{"formula": "La4AuSbO4", "sg": "Cmmm", "xc": "DFT-PBE", "heat of formation [eV per atom]": -2.69}
{"formula": "TlSr2TaO6", "sg": "P21/c, #14", "xc": "DFT (r2SCAN)", "heat of formation [eV per atom]": -2.68}
{"formula": "LaB4N5", "sg": "P21", "xc": "DFT (r2SCAN)", "heat of formation [eV per atom]": -1.40}
{"formula": "TaRh2B2", "sg": "P31, #144", "xc": "DFT-PBE", "heat of formation [eV per atom]": -0.34}
{"formula": "SrAl2O4", "sg": "P6322, #182", "xc": "DFT (r2SCAN)", "heat of formation [eV per atom]": -3.29, "measured": "SrAl2O4 (P21): formation enthalpy -554.98 kcal/mol (298 K)"}
{"formula": "GaIrO4", "sg": "Cmmm, #65", "case": "NM calculation", "xc": "DFT (r2SCAN)", "heat of formation [eV per atom]": -1.31}
{"formula": "NaV2O4", "sg": "I41/amd, #141", "xc": "DFT (r2SCAN)", "heat of formation [eV per atom]": -2.47}
{"formula": "ScTiN2", "sg": "R-3m, #166", "xc": "DFT-PBE", "heat of formation [eV per atom]": -1.82}
{"formula": "Sr2Mn2NiSb4", "sg": "P4mm, #99", "xc": "DFT (r2SCAN)", "heat of formation [eV per atom]": -0.68}
{"formula": "Tl2Hg3Se4", "sg": "P2/c, #13", "xc": "r2SCAN+rVV10", "heat of formation [eV per atom]": -0.31}
{"formula": "CsMoI4", "sg": "R3m", "xc": "r2SCAN+rVV10", "heat of formation [eV per atom]": -0.84}
{"formula": "Cs3SbS2F4", "sg": "P1", "xc": "r2SCAN+rVV10", "heat of formation [eV per atom]": -2.18}
{"formula": "NaBe4P3", "sg": "P-3m1, #164", "xc": "DFT (r2SCAN)", "heat of formation [eV per atom]": -0.40}
{"formula": "α-LiMgN", "sg": "F-43m, #216", "xc": "DFT (r2SCAN)", "heat of formation [eV per atom]": -0.78}
{"formula": "Ba2BiAt", "sg": "Fd-3m, #227", "xc": "r2SCAN+rVV10", "heat of formation [eV per atom]": -1.49}
{"formula": "LiFe3N", "sg": "P4/mmm", "xc": "DFT (r2SCAN)", "heat of formation [eV per atom]": -0.01}
{"formula": "Cs2HfTe3", "sg": "C2/m, #12", "xc": "DFT-PBE", "heat of formation [eV per atom]": -0.95}
{"formula": "Pr2O2Te", "sg": "I4/mmm, #139", "xc": "DFT-PBE", "heat of formation [eV per atom]": -2.81}
{"formula": "UAu2Zn2", "sg": "I4/mmm, #139", "xc": "DFT-PBE", "heat of formation [eV per atom]": -0.16}
{"formula": "TbFeSi2", "sg": "Cmcm, #63", "case": "NM calculation", "xc": "DFT-PBE", "heat of formation [eV per atom]": -0.61}
{"formula": "Hg3B4O8", "sg": "P-1, #2", "xc": "r2SCAN+rVV10", "heat of formation [eV per atom]": -1.83}
{"formula": "CeTeCl", "sg": "P4/nmm, #129", "xc": "r2SCAN+rVV10", "heat of formation [eV per atom]": -2.22}
{"formula": "La6CoBi2", "sg": "P4/mnc, #128", "xc": "DFT (r2SCAN)", "heat of formation [eV per atom]": -0.56}
{"formula": "Pt2Al", "sg": "P-62m", "xc": "DFT-PBE", "heat of formation [eV per atom]": -0.73, "measured": "Pt2Al (Pmma): formation enthalpy -264 kJ/mol (quoted from the de Boer 1988 and Pretorius 1991 compilations)"}